First-principles data

Within r²SCAN, B4Mo2Ti (#71) is found to have a ρ(300 K) of 12.5 uOhm cm.
In the lab, NbS2 (R3m) shows a highest zone-centre phonon of 450 cm⁻¹ (3-layer polytype, Raman spectroscopy). Within optB88-vdW, 3R-NbS2 (remark: without LO-TO splitting) is found to have a top zone-centre optical mode of 376 cm-1.
AuS8Sc5 (#216) was studied in PET-OMAD-S+D3(BJ) (machine-learned potential), where its lowest Γ-point phonon frequency excluding acoustic modes (imaginary reported as negative) equals 55.40 cm-1, its isotropic average of the lattice thermal conductivity tensor at 300 K equals 0.886 W/(m·K) and its average κL at 300 K (isotopically pure) equals 0.887 W/(m·K).
Within GGA-PBEsol, Mg2Rh2P (P4/mbm) is found to have a lowest Γ-point phonon frequency excluding acoustic modes (imaginary reported as negative) of -132.7 cm-1.
Within PET-MAD-S 1.6+D3(BJ) (machine-learned potential), ordered Al0.75In0.25Sb (#215) is found to have a formation energy of -0.21 eV atom⁻¹.
Within HISS, O7Sc2V2 (#12) is found to have a maximum local spin moment of 0.908 μ_B.
Within HSE06, CrNi4Pd (#216) (remark: not the ground state) is found to have a magnetization M of 1.21 μB/atom.
Within EV93, Ac4Cl4S3Se (#215) is found to have an effective mass of electrons of 0.77 mₑ.
AlGaIn2P3Sb (#8) (-1% (001) biaxial strain) was studied in PET-OMAD-S (machine-learned potential), where its mean atomic volume equals 24.5 Å3/atom.
Within GGA-PBEsol, ordered Cd0.6Hg0.4Se (#119) (uniaxial [100] strain of -2%) is found to have an energy relative to the unstrained structure of 1.522 meV per atom and a tension-positive uniaxial stress of -0.860 GPa.
Pb3ZrTi2O9 (P4mm) was studied in GGA-PBEsol (remark: doubtful: it relaxed to a cell whose proportions differ from the given one's by over 8%), where its incompressibility equals 103 GPa.
Within r²SCAN, rhombohedral FGdO is found to have a mean atomic volume of 13.8 Å3/atom.
CN2O2Y2 (#164) ([11-20]–[1-100] shear strain: +4.5%) was studied in HSE06, where its calculated Eg^dir equals 5.181 eV.
Ga4Mn3ReSi4 (#107) was studied in GGA-PBEsol, where its mean atomic volume equals 12.5 Å3/atom.
N4TiV2Zr (#47) was studied in SevenNet-l3i5 (machine-learned potential), where its VRH shear modulus G equals 93.95 GPa, its Hill Young's modulus EH equals 246.5 GPa, its Poisson's ratio (Hill) equals 0.312, its longitudinal acoustic velocity (polycrystalline average) equals 7.488 km s⁻¹, its shear sound speed (polycrystalline) equals 3.916 km s⁻¹ and its Debye temperature (elastic) equals 604.1 K.
Within r²SCAN, ordered In0.25Ga0.75P (#6) (at 1.5 gigapascals) is found to have a lowest Γ-point phonon frequency excluding acoustic modes (imaginary reported as negative) of 59.99 cm-1.
Within HSE06+D3, At4Ca4Cl3F (#121) is found to have a calculated E_gap of 3.95 eV.
HfZrMo2 (Fm-3m) was studied in GGA-PBEsol (remark: doubtful), where its λe-ph equals 2.228 and its electron MFP at 300 K equals 1.558 nm.
O1-NiO2 (#164) (uniaxial [1-100] strain of +1.6%) was studied in LDA (remark: doubtful: it relaxed to a cell whose proportions differ from the given one's by over 8%; without LO-TO splitting), where its top zone-centre optical mode equals 656 cm-1.
Within HSE06, Cs2F6InLi (#164) is found to have a calculated E_gap of 7.73 eV.
Ag2HgO4 (#88) was studied in GGA-PBEsol (remark: doubtful), where its orientationally averaged electronic relative permittivity εr,∞ equals 11.56, its isotropic average of the lattice thermal conductivity tensor at 300 K equals 3.388 W/(m·K), its phonon thermal conductivity perpendicular to the c-axis at 300 K equals 3.167 W/(m·K), its κL along the c axis at 300 K equals 3.829 W/(m·K), its average κL at 300 K (isotopically pure) equals 3.400 W/(m·K) and its direction-averaged n(0) equals 3.400.
Nb5Ru (#123) was studied in RPA@r²SCAN, where its formation energy equals -0.16 eV atom⁻¹.
Within HSE06, LiSe2 (P21/c) is found to have a calculated E_gap of 0.96 eV.
LiAg3I4 (I-42m) (+3% biaxial strain in the (001) plane) was studied in PBEsol+D3, where its energy relative to the unstrained structure equals 1.557 meV per atom and its direction-averaged in-plane stress σip (positive for tension) equals 0.240 GPa.